zincblende BP was studied in rev-vdW-DF2 (remark: without LO-TO splitting), where its top optical phonon equals 801 cm⁻¹. In the lab, it shows a highest zone-centre phonon of 794 cm⁻¹ (zinc blende, 300 K, Raman scattering).

tetragonal BiOCl (P4/nmm) was studied in revPBE (remark: it relaxed far from the starting structure; without LO-TO splitting), where its top optical phonon equals 484 cm⁻¹.

sphalerite-type CdTe was studied in RPBE (remark: without LO-TO splitting), where its top optical phonon equals 121 cm⁻¹. Experimentally, it has a highest zone-centre phonon of 141 cm⁻¹ (Raman scattering).

corundum-type Ta₂Mg₄O₉ was studied in revTPSS (remark: without LO-TO splitting), where its top optical phonon equals 804 cm⁻¹. Experiment gives it a highest zone-centre phonon of 823 cm⁻¹ (powder, 84 K, Raman scattering).

Ti₃GeC₂ (P6₃/mmc) was studied in MS2 (remark: without LO-TO splitting), where its top optical phonon equals 682 cm⁻¹. When it is measured, the highest zone-centre phonon is 664 cm⁻¹ (highest Raman-active mode, A1g, Raman spectroscopy).

Within AM05, AlTa₄C₃ MAX phase (remark: without LO-TO splitting) is found to have a top optical phonon of 696 cm⁻¹. As measured, it has a highest zone-centre phonon of 685 cm⁻¹ (α, highest Raman-active mode, E1g, Raman spectroscopy).

2H-WSe₂ was studied in revPBE (remark: it relaxed far from the starting structure; without LO-TO splitting), where its top optical phonon equals 296 cm⁻¹. In the lab, it shows a highest zone-centre phonon of 310 cm⁻¹ (resonant Raman scattering).

RbClO₃ (R3m) was studied in RPBE (remark: it relaxed far from the starting structure; without LO-TO splitting), where its top optical phonon equals 896 cm⁻¹.

Within revPBE+D3, rocksalt CaS (remark: without LO-TO splitting) is found to have a top optical phonon of 241 cm⁻¹. Measurements on it find a highest zone-centre phonon of 229 cm⁻¹ (single crystal, infrared reflection).

Within LAK, CaF2 (Fm-3m) (remark: without LO-TO splitting) is found to have a top optical phonon of 335 cm⁻¹. In the lab, it shows a highest zone-centre phonon of 320 cm⁻¹ (fluorite, Raman spectroscopy).

YbTe (Fm-3m) was studied in vdW-DF-cx (remark: without LO-TO splitting), where its top optical phonon equals 125 cm⁻¹. Measurements on it find a zone-centre TO phonon of 98 cm⁻¹ (IR).

Within optB88-vdW, MnBi₂Te₄ (R-3m) (remark: without LO-TO splitting) is found to have a top optical phonon of 145 cm⁻¹.

Within BLYP, Be (P63/mmc) (remark: without LO-TO splitting) is found to have a top optical phonon of 647 cm⁻¹.

beta-Mo₂Bi₂O₉ was studied in r²SCAN (remark: without LO-TO splitting), where its top optical phonon equals 922 cm⁻¹.

Within r²SCAN, Li₂GeO₃ (Cmc2₁) (remark: without LO-TO splitting) is found to have a top optical phonon of 810 cm⁻¹.

spinel Cr₂HgS₄ was studied in PBE+D3 (remark: D3 may have made this false; without LO-TO splitting), where its top optical phonon equals 380 cm⁻¹.